Simulation summary

Crystal	Symmetry	Case	Functional	Result	experimental value
sodium bismuth oxide Na2Bi4O7	P-1	-	DD-r2SCANH with spin-orbit coupling	calculated E_g 3.91 eV	-
thallium tin oxide Tl2SnO3	Pnma	-	r2SCANh	calculated smallest valence-to-conduction band separation at the same k-point 2.16 eV; theoretical density 9.15 g/cm3; decomposition energy ΔE_d (compound minus competing phases) -24 meV per atom	-
Ti4AsN3	P63/mmc	-	DFT (r2SCAN)	intermediate-to-maximum principal plasma frequency ratio 0.96; solar absorptance of a flat surface 34 %; daylight transmittance at a film thickness of 10 nm 28 %; plasmonic quality factor −ε_1/ε_2 at 633 nm 0.722; reflectivity at 633 nm 69 %; polarised reflectance contrast ΔR at 633 nm 5 points	-
Mg5FeRh6 intermetallic	P4/mmm	-	DFT (r2SCAN)	modulus of elasticity in shear 73 GPa; Young's modulus E 186 GPa	-
potassium niobium sulfide KNb2S4	Imm2	-	DFT (r2SCAN)	modulus of elasticity in shear 30 GPa; Young's modulus E 75 GPa	-
AgAsO2	C2	-	DFT (r2SCAN)	calculated smallest valence-to-conduction band separation at the same k-point 2.95 eV	-
Ca6Zn2In intermetallic	P-62m	-	r2SCAN+rVV10	K_0 29 GPa	-
KSbS2	P21/c	(011) surface	r2SCAN+rVV10	valence band maximum below the vacuum level 4.65 eV	-
perovskite TbRhO3	-	-	r2SCAN+rVV10	volume 11.3 Å3/atom	volume 11.51 Å³/atom (294 K, diffraction)
Ti(CO3)2	Pa-3	temperature: 300	DFT (r2SCAN)	r2SCAN Boltzmann-transport lattice thermal conductivity κ_l along the best-conducting direction at room temperature 1.32 W/(m K); average lattice thermal conductivity κ_L at room temperature without isotope scattering (Boltzmann transport equation, r2SCAN) 1.32 W/(m K); 4-phonon to total scattering rate ratio for heat-carrying modes (phonon BTE, r2SCAN, 300 K) 36.7 %; thermal-conductivity-weighted median phonon mean free path at room temperature from r2SCAN BTE calculations 2.6 nm; aa component of the lattice thermal conductivity tensor at room temperature (BTE with r2SCAN force constants) 1.32 W/(m K); b-axis lattice thermal conductivity at room temperature from the Boltzmann transport equation with r2SCAN 1.32 W/(m K)	-
cubic Laves phase ScCo2	-	-	DFT (r2SCAN)	maximum local magnetic moment 1.53 μ_B; volume magnetization μ_0M 0.60 T; absolute value of the spin polarization at E_F 61 %; min(E_non-FM) − E_FM 72 meV per magnetic atom	-
SrW2O6	C2/m	-	phonons at Γ and the response to a field (r2SCAN)	AMSET input static dielectric constant ε_0 13.1; effective POP energy 48 meV	-